Simulation summary

## RbNbB2O6 (Cm)
r2SCAN meta-GGA results
atomic volume: 14.3 Å³ per atom
experiment: RbNbB2O6 (Pc): volume 13.71 Å³/atom (diffraction)

## ZrI (P4/nmm)
r2SCAN+rVV10 results
E_form: -0.49 eV/atom